At the DFT-r2SCAN level, Nb2MoZn in No. 123 (-1.5% uniaxial strain along [110]) shows a length of lattice vector a of 3.263 angstrom, a c-axis length of 6.135 angstrom, a ρ of 8.827 g/cc, a ⟨d_NN⟩ of 2.747 angstrom, a d_min(Mo–first shell) of 2.741 angstrom and a longest Mo bond length in the first coordination shell of 3.263 angstrom.
At the DFT-r2SCAN level, HfTa3Si2 in No. 42 shows a length of lattice vector a of 5.089 angstrom, a lattice parameter b of 8.888 angstrom, a c-axis length of 8.767 angstrom, a ρ of 13.02 g/cc, a ⟨d_NN⟩ of 2.623 angstrom and a Hf–neighbour distance averaged over the 15 closest atoms of 3.049 angstrom.
At the DFT-r2SCAN level, kesterite CZTS (-4.5% uniaxial strain along [001]) shows a length of lattice vector a of 5.511 angstrom, a c-axis length of 10.34 angstrom, a ρ of 4.648 g/cc, a ⟨d_NN⟩ of 2.317 angstrom, a d_min(Cu–first shell) of 2.294 angstrom and a longest Cu bond length in the first coordination shell of 2.297 angstrom. Experiment gives unstrained Cu2ZnSnS4 (kesterite, I-4) a = 5.434, c = 10.868 Å (powder, X-ray diffraction) and a density of 4.564 g/cm³ (300 K, X-ray).
According to DFT-r2SCAN, LuScTi4Co6 in No. 139 has a length of lattice vector a of 4.304 angstrom, a c-axis length of 18.61 angstrom, a ρ of 7.370 g/cc and a ⟨d_NN⟩ of 2.594 angstrom.
At the DFT-r2SCAN level, Y3Sb2Se in No. 164 shows a length of lattice vector a of 4.297 angstrom, a c-axis length of 10.47 angstrom, a ρ of 5.845 g/cc and a ⟨d_NN⟩ of 3.018 angstrom.
According to DFT-r2SCAN, BaPd2Al in No. 194 has a length of lattice vector a of 4.400 angstrom, a c-axis length of 11.39 angstrom, a ρ of 6.561 g/cc and a ⟨d_NN⟩ of 2.784 angstrom.
At the DFT-HSE06 level, antifluorite potassium telluride shows a length of lattice vector a of 8.197 angstrom, a ρ of 2.482 g/cc, a ⟨d_NN⟩ of 3.549 angstrom, a d_min(K–first shell) of 3.549 angstrom and a longest K bond length in the first coordination shell of 3.549 angstrom. Measurements on it find a = 8.15 Å (fluorite, X-ray diffraction) and a density of 2.51 g/cm³ (fluorite, X-ray).
According to DFT-PBEsol, NiGaO3 in No. 194 has a length of lattice vector a of 3.133 angstrom, a c-axis length of 11.59 angstrom, a ρ of 5.945 g/cc, a ⟨d_NN⟩ of 1.928 angstrom, a d_min(O–first shell) of 1.809 angstrom and a longest O bond length in the first coordination shell of 2.026 angstrom.
According to DFT-r2SCAN, InAl3P2SbAs in No. 38 has a length of lattice vector a of 4.083 angstrom, a lattice parameter b of 8.247 angstrom, a c-axis length of 11.60 angstrom, a ρ of 3.865 g/cc, a ⟨d_NN⟩ of 2.470 angstrom and a d_min(In–first shell) of 2.534 angstrom.
At the DFT-PBEsol level, In2AlGaSe4 in P1 (+0.8% biaxial strain in the (001) plane) shows a length of lattice vector a of 6.215 angstrom, a lattice parameter b of 6.330 angstrom, a c-axis length of 6.819 angstrom, a ρ of 5.123 g/cc, a ⟨d_NN⟩ of 2.569 angstrom and a d_min(Ga–first shell) of 2.425 angstrom.
According to DFT-r2SCAN, MoP2 in C2/m (at 6 GPa) has a length of lattice vector a of 8.402 angstrom, a lattice parameter b of 3.128 angstrom, a c-axis length of 7.432 angstrom, a ρ of 6.155 g/cc, a ⟨d_NN⟩ of 2.369 angstrom and a d_min(P–first shell) of 2.174 angstrom. In the lab, MoP2 (C2/m) shows c = 7.472 Å (X-ray diffraction, on the paper's own axes).
According to r2SCAN+D3(BJ), ZrAuCl6 in No. 2 (-3% biaxial strain in the (010) plane) has a length of lattice vector a of 5.816 angstrom, a lattice parameter b of 6.537 angstrom, a c-axis length of 6.418 angstrom, a ρ of 4.273 g/cc, a ⟨d_NN⟩ of 2.407 angstrom and a d_min(Au–first shell) of 2.408 angstrom.
At the DFT-HSE06 level, Mg2Zn3S3Te2 in No. 160 shows a length of lattice vector a of 4.126 angstrom, a c-axis length of 50.14 angstrom, a ρ of 4.016 g/cc, a ⟨d_NN⟩ of 2.446 angstrom, a d_min(Mg–first shell) of 2.470 angstrom and a longest Mg bond length in the first coordination shell of 2.478 angstrom.
According to DFT-PBEsol, ZnInSn in No. 129 (remark: doubtful: the k-mesh, or the interpolation on it, may be too coarse) has a length of lattice vector a of 4.424 angstrom and a c-axis length of 7.211 angstrom.
At the DFT-r2SCAN level, CdHgSTe in No. 25 (+0.8% biaxial strain in the (001) plane) shows a length of lattice vector a of 4.472 angstrom, a lattice parameter b of 4.475 angstrom, a c-axis length of 12.10 angstrom, a ρ of 6.484 g/cc, a ⟨d_NN⟩ of 2.674 angstrom and a d_min(Cd–first shell) of 2.574 angstrom.
At the DFT-r2SCAN level, LiBSe2 in No. 122 (at 4.5 GPa) shows a length of lattice vector a of 5.584 angstrom, a c-axis length of 8.525 angstrom, a ρ of 4.390 g/cc, a ⟨d_NN⟩ of 2.154 angstrom, a d_min(Li–first shell) of 2.472 angstrom and a longest Li bond length in the first coordination shell of 2.472 angstrom.
At the DFT-HSE06 level, MgGa2GeN4 in No. 121 (-1% uniaxial strain along [001]) shows a length of lattice vector a of 4.589 angstrom, a c-axis length of 8.720 angstrom, a ρ of 5.288 g/cc, a ⟨d_NN⟩ of 1.908 angstrom, a d_min(Mg–first shell) of 2.060 angstrom and a longest Mg bond length in the first coordination shell of 2.060 angstrom.
According to DFT-PBEsol, calcium tungstate (CaWO4) in No. 88 has a length of lattice vector a of 5.223 angstrom, a c-axis length of 11.25 angstrom, a ρ of 6.230 g/cc, a ⟨d_NN⟩ of 1.897 angstrom and a mean nearest-neighbour distance of O of 1.793 angstrom. Measurements on it find a = 5.242, c = 11.372 Å (scheelite, 298 K, X-ray diffraction) and a density of 6.062 g/cm³ (293 K).
At the DFT-r2SCAN level, Rb2Li2MgZnSe4 in No. 21 shows a length of lattice vector a of 5.973 angstrom, a lattice parameter b of 14.20 angstrom, a c-axis length of 5.975 angstrom, a ρ of 3.870 g/cc and a ⟨d_NN⟩ of 2.749 angstrom.
At the DFT-r2SCAN level, Ga2AlP3 in No. 119 (at 3 GPa) shows a length of lattice vector a of 3.820 angstrom, a c-axis length of 16.18 angstrom, a ρ of 3.647 g/cc, a ⟨d_NN⟩ of 2.337 angstrom, a d_min(Al–first shell) of 2.338 angstrom and a longest Al bond length in the first coordination shell of 2.338 angstrom.
At the DFT-r2SCAN level, Mg3AlGaO6 in R3m shows a length of lattice vector a of 3.178 angstrom, a c-axis length of 40.70 angstrom, a ρ of 3.716 g/cc and a ⟨d_NN⟩ of 1.936 angstrom.
At the DFT-r2SCAN level, CdHg3Te4 in I-42m (at 2 GPa) shows a length of lattice vector a of 6.472 angstrom, a c-axis length of 12.95 angstrom, a ρ of 7.500 g/cc, a ⟨d_NN⟩ of 2.800 angstrom, a d_min(Te–first shell) of 2.797 angstrom and a longest Te bond length in the first coordination shell of 2.805 angstrom.
According to DFT-r2SCAN, Ba4PI5 in No. 12 has a length of lattice vector a of 21.45 angstrom, a lattice parameter b of 4.926 angstrom, a c-axis length of 9.596 angstrom, a ρ of 4.148 g/cc, a ⟨d_NN⟩ of 3.374 angstrom and a conventional unit cell angle β of 106.4 degrees.
At the DFT-r2SCAN level, CaPdAg4 in No. 216 (+0.5% biaxial strain in the (111) plane) shows a length of lattice vector a of 7.738 angstrom, a ρ of 8.285 g/cc, a ⟨d_NN⟩ of 2.877 angstrom, a d_min(Ca–first shell) of 3.204 angstrom, a longest Ca bond length in the first coordination shell of 3.357 angstrom and a strain perpendicular to the (111) plane of -0.453 %.
At the DFT-r2SCAN level, Heusler MnCo2Sn shows a length of lattice vector a of 5.952 angstrom, a ρ of 9.185 g/cc, a ⟨d_NN⟩ of 2.577 angstrom, a d_min(Mn–first shell) of 2.577 angstrom and a longest Mn bond length in the first coordination shell of 2.577 angstrom. Measurements on it find a = 5.999 Å (L2_1 Heusler).
At the r2SCAN+rVV10 level, AlB2N3 in No. 8 (-3% uniaxial strain along [100]) shows a length of lattice vector a of 5.556 angstrom, a lattice parameter b of 2.634 angstrom, a c-axis length of 7.031 angstrom, a ρ of 3.000 g/cc, a ⟨d_NN⟩ of 1.534 angstrom and a d_min(Al–first shell) of 1.823 angstrom.
According to DFT-r2SCAN, CaH2CdO2Cl2 in No. 156 has a length of lattice vector a of 3.773 angstrom, a c-axis length of 10.02 angstrom, a ρ of 3.462 g/cc and a ⟨d_NN⟩ of 1.729 angstrom.
According to DFT-r2SCAN, ScRuNiAl in No. 216 has a length of lattice vector a of 6.090 angstrom, a ρ of 6.814 g/cc and a ⟨d_NN⟩ of 2.637 angstrom.
At the DFT-PBEsol level, InGa2Te2 in No. 160 shows a length of lattice vector a of 4.130 angstrom, a c-axis length of 26.15 angstrom, a ρ of 6.570 g/cc and a ⟨d_NN⟩ of 2.894 angstrom.
According to DFT-r2SCAN, fergusonite lanthanum niobate in No. 15 (-2% biaxial strain in the (010) plane) has a length of lattice vector a of 7.252 angstrom, a lattice parameter b of 11.77 angstrom, a c-axis length of 5.135 angstrom, a ρ of 5.988 g/cc, a ⟨d_NN⟩ of 1.962 angstrom and a d_min(O–first shell) of 1.848 angstrom. When LaNbO4 (monoclinic fergusonite, C2/c) is measured, a = 5.558, b = 11.529, c = 5.201 Å (300 K, I2/a setting, powder XRD, on the paper's own axes). When unstrained LaNbO4 (monoclinic, C2/c) is measured, the density is 5.906 g/cm³ (powder, X-ray density, XRD unit cell).
According to DFT-HSE06, K2ZnGeCl6 in No. 146 has a length of lattice vector a of 7.278 angstrom, a c-axis length of 22.29 angstrom, a ρ of 2.090 g/cc, a ⟨d_NN⟩ of 2.460 angstrom, a d_min(Zn–first shell) of 2.192 angstrom and a longest Zn bond length in the first coordination shell of 2.192 angstrom.
At the r2SCAN+D3(BJ) level, WSSe in No. 160 (+1% biaxial strain in the (0001) plane) shows a length of lattice vector a of 3.267 angstrom, a c-axis length of 18.92 angstrom, a ρ of 8.398 g/cc, a ⟨d_NN⟩ of 2.456 angstrom, a d_min(W–first shell) of 2.419 angstrom and a longest W bond length in the first coordination shell of 2.532 angstrom.